formula, symmetry, functional, cell volume per atom [Å^3/atom], experiment
rhombohedral TiMo2Mn4Al, R-3m, DFT-r2SCAN, 12.8, -
monoclinic nickel metavanadate (NiV2O6), P21/c, DFT-PBEsol, 9.6, NiV2O6 (P-1): volume = 10.88 Å³/atom (diffraction)
tetragonal BaLaCu2O6, P4/mmm, DFT-r2SCAN, 11.8, -
Mn5Co3Sb4, R3m, DFT-r2SCAN, 17.1, -
orthorhombic Li2ZnB2O5, C2221, DFT-r2SCAN, 8.0, -
C2HO2NS2, P21/c, r²SCAN+D4, 14.1, -
Ti3MoSi8, C222, DFT-r2SCAN, 13.8, -
hexagonal YOs3Si2, P6/mmm, DFT-r2SCAN, 16.2, -